First-principles data

Q: What does DFT (r2SCAN) give for Zn8Ga4TaSb3N16 (P-4)?
A: The formation energy per atom is -0.28 eV atom⁻¹.

Q: What does DFT (r2SCAN) give for Ba2WRe2O12 (P-1)?
A: The formation energy per atom is -2.42 eV atom⁻¹.

Task: estimate the DFT (r2SCAN) result for fluorite-type CoSi2.
Answer: formation energy per atom -0.40 eV atom⁻¹
Experiment gives it a formation enthalpy of -98.7 kJ/mol (powder, 298 K, Knudsen effusion mass spectrometry).

Q: What does HSEsol give for AlSb?
A: The formation energy per atom is -0.26 eV atom⁻¹.
In the lab, it shows a formation enthalpy of -50.4 kJ/mol, or -0.261 eV/atom (298 K).

Q: What does r2SCAN+rVV10 give for Al5Sb3Te3 (I212121)?
A: The formation energy per atom is -0.36 eV atom⁻¹.

Q: What does DFT (r2SCAN) give for Yb6Nb34C39 (I4/m)?
A: The formation energy per atom is -0.60 eV atom⁻¹.

Q: What does DFT (r2SCAN) give for Zr3Co4Si4 (Immm)?
A: The formation energy per atom is -0.70 eV atom⁻¹.

Q: What does DFT-PBEsol give for TiTa11WSi3B14 (Pmmn)?
A: The formation energy per atom is -0.81 eV atom⁻¹.

Q: What does hybrid DFT (HSE06) give for BeWN2 (P63mc)?
A: The formation energy per atom is -0.82 eV atom⁻¹.

Task: estimate the r2SCAN+rVV10 result for Ca4Bi9CdSbO30 (P3).
Answer: formation energy per atom -1.49 eV atom⁻¹

Task: estimate the r2SCAN+rVV10 result for BC8 Sn.
Answer: formation energy per atom 0.08 eV atom⁻¹
In the lab, Sn (grey tin, Fd-3m) shows a formation enthalpy of -2.09 kJ/mol (298 K, relative to white tin).

Q: What does DFT (r2SCAN) give for LaCu2Si (P63/mmc)?
A: The formation energy per atom is -0.42 eV atom⁻¹.